Formula & Space group & System & Method & Remark & Result & expt. \\
\hline
cinnabar cadmium telluride & - & (10-10) surface, t_film = 9.1 Å & PBE+D3(BJ) & - & ionization potential 4.98 eV & CdTe (F-43m): ionisation energy = 5.72 eV \\
CdI2-type magnesium bromide & P-3m1 & freestanding sheet, number of layers: 1 & PBE+D3(BJ) & - & electron affinity 2.47 eV & - \\
potassium nitrate-III & - & - & DFT (r2SCAN) & - & formation energy -1.07 eV per atom & KNO3 (niter, Pnma): formation enthalpy = -117.76 kcal/mol (298 K) \\
trigonal Cd2HgSeTe2 & P3m1 & As_{Se}, 1-in-4 replacement & DFT (PBEsol) & - & lattice constant a 4.495 Å; lattice constant c 11.00 Å; mean distance from the doped site to its 4 nearest neighbours 2.589 Å; change in volume per atom -0.701 % & - \\
rhombohedral ordered Sc0.5In0.5N & R-3m & (10-10) surface, t_film = 5.6 Å & DFT-LDA & - & work function 4.67 eV & - \\
monoclinic ordered Ga1.5Al0.5O3 & Cm & neutral V_{O} (site 3 of 6), relative to the pure elements, supercell of 40 atoms & DFT (PBE) & - & formation energy 4.71 eV & - \\
Ga2TeSe & P-6m2 & Bi substituting for Te, 1 in 8 & r2SCAN+D3(BJ) & - & calculated gap between filled and empty levels 0.000 eV & - \\
monoclinic ordered TiSi0.5Ge0.5 & C2/m & (010) surface, t_film = 5.5 Å & DFT (r2SCAN) & - & work function 4.11 eV & - \\
orthorhombic Ga3PBi2 & Imm2 & - & DFT (PBEsol) & - & density of states within about 0.2 eV of the Fermi level 0.076 states/eV per atom & - \\
hexagonal WSeTe & P-6m2 & I_{Se}, 1-in-8 replacement & PBE+D3(BJ) & - & lattice constant a 3.398 Å; lattice constant c 13.36 Å; mean distance from the doped site to its 3 nearest neighbours 2.790 Å; change in volume per atom 1.877 % & - \\
orthorhombic Sb2Se3 (antimony selenide) & Pnma & freestanding sheet, 4 monolayers & hybrid DFT (HSE06) & - & ionization potential 5.36 eV & Sb2Se3 (orthorhombic, Pbnm setting, Pnma): ionisation energy = 5.13 eV ((100) face, XPS valence band edge and secondary electron cut-off) \\
WSSe & P-3m1 & sheet, 4 layers & HSE06@PBE & - & calculated band gap 1.31 eV & WSSe (P3m1): optical gap = 1.9 eV (film, 1 layer, 0 K, photoluminescence) \\
tetragonal LiBGeO4 & I-4 & - & mBJ & - & calculated widest gap near the Fermi level 6.677 eV; calculated gap between filled and empty levels 6.677 eV & - \\
orthorhombic ordered Sn0.5Si0.5O2 & Cmmm & (010) surface, t_film = 9.8 Å & HSE06@PBE & - & calculated smallest direct gap 2.932 eV & - \\
Li2AuGe & F-43m & Pd substituting for Au, 1 in 8 & DFT (r2SCAN) & doubtful: the k-mesh, or the interpolation on it, may be too coarse & density of states within about 0.4 eV of the Fermi level 0.251 states/eV per atom & - \\
trigonal SnGeSi & P3m1 & neutral V_{Si} (next to 3 Si and 1 Sn), relative to the pure elements, supercell of 24 atoms & DFT-LDA & - & formation energy 1.62 eV & - \\
hexagonal ordered ZnS0.5Se0.5 & P6_3mc & - & PBEsol+D3(BJ) & doubtful: it includes the strain energy of another functional's geometry & formation energy -0.70 eV per atom & - \\
orthorhombic ordered NiGe0.5Si0.5 & Pmc2_1 & - & SevenNet-l3i5 (machine-learned potential) & - & volume 12.8 Å³ per atom & - \\
ilmenite nickel titanate & - & (0001) surface, t_film = 4.6 Å & PBEsol+U & doubtful: it includes the strain energy of another functional's geometry & surface energy 2.19 J/m² & - \\
orthorhombic ordered Sn0.75Ge0.25O2 & Cmmm & - & DFT (PBEsol) & - & lattice constant a 6.614 Å; lattice constant b 6.641 Å; lattice constant c 6.277 Å & - \\
trigonal ordered Al0.5In0.5Te0.25Se0.375S0.375 & P3m1 & - & PBE+D3(BJ) & - & energy of mixing from In8Te2Se3S3 and Al8Te2Se3S3 in the P3m1 structure 22.40 meV/atom; highest zone-centre vibration of the computed cell 383.1 cm⁻¹ & - \\
zinc-blende gallium arsenide & F-43m & (110) surface, t_film = 18.3 Å & DFT (PBE) & - & ionization potential 4.90 eV & ionisation energy = 5.5 eV (zinc blende, single crystal, (110) face, cleaved in UHV) \\
orthorhombic CoCuInSb & Pmn2_1 & Mg_{In}, 1-in-8 replacement & DFT (PBE) & - & substitution energy 0.01 eV & - \\
tetragonal ThOSe (thorium oxyselenide) & P4/nmm & (100) surface, t_film = 10.0 Å & DFT (r2SCAN) & - & ionization potential 4.50 eV & - \\